Ba2SrO2(O2) in P4/nmm by r2SCAN meta-GGA (remark: without LO-TO splitting) → highest optical phonon frequency at Γ 936 cm⁻¹
BiTcO5 in P-1 by r²SCAN+rVV10 (remark: without LO-TO splitting) → highest optical phonon frequency at Γ 964 cm⁻¹
Hf3SnO8 in P2/c by r2SCAN meta-GGA (remark: without LO-TO splitting) → highest optical phonon frequency at Γ 780 cm⁻¹
Gd2TiO5 in Pnma by HSE06 hybrid DFT (remark: without LO-TO splitting) → highest optical phonon frequency at Γ 872 cm⁻¹
Sr3Ga3TaSi2O14 in P321 by HSE06 hybrid DFT (remark: without LO-TO splitting) → highest optical phonon frequency at Γ 1006 cm⁻¹
BaPaTaO6 in Pna2_1 by r2SCAN meta-GGA (remark: without LO-TO splitting) → highest optical phonon frequency at Γ 836 cm⁻¹
Y2HfO5 in P-1 by r2SCAN meta-GGA (remark: without LO-TO splitting) → highest optical phonon frequency at Γ 704 cm⁻¹
Ba2AlNbO6 in Fm-3m by r2SCAN meta-GGA (remark: without LO-TO splitting) → highest optical phonon frequency at Γ 761 cm⁻¹
La7Ti8Sb8AsO48 in P3 by HSE06 hybrid DFT (remark: without LO-TO splitting) → highest optical phonon frequency at Γ 738 cm⁻¹
lanthanum orthoniobate in I4_1/a by r2SCAN meta-GGA (remark: without LO-TO splitting) → highest optical phonon frequency at Γ 807 cm⁻¹; vs experiment: LaNbO4 (C2/c): highest zone-centre phonon 803 cm⁻¹ (at room temperature, by Raman spectroscopy, on a polycrystal)
Sr7Mg5Si8O28 in P1 by r2SCAN meta-GGA (remark: without LO-TO splitting) → highest optical phonon frequency at Γ 1084 cm⁻¹
Sc2HfO5 in Cmcm by HSE06 hybrid DFT (remark: without LO-TO splitting) → highest optical phonon frequency at Γ 753 cm⁻¹
CaTa2O6 in Pnma by r2SCAN meta-GGA (remark: without LO-TO splitting) → highest optical phonon frequency at Γ 906 cm⁻¹
YSbO3 in P2_1/c by r2SCAN meta-GGA (remark: without LO-TO splitting) → highest optical phonon frequency at Γ 786 cm⁻¹
SrAl2ThO6 in I4/mmm by r2SCAN meta-GGA (remark: without LO-TO splitting) → highest optical phonon frequency at Γ 736 cm⁻¹
Ca2HfZrO6 in P2_1/c by HSE06 hybrid DFT (remark: without LO-TO splitting) → highest optical phonon frequency at Γ 790 cm⁻¹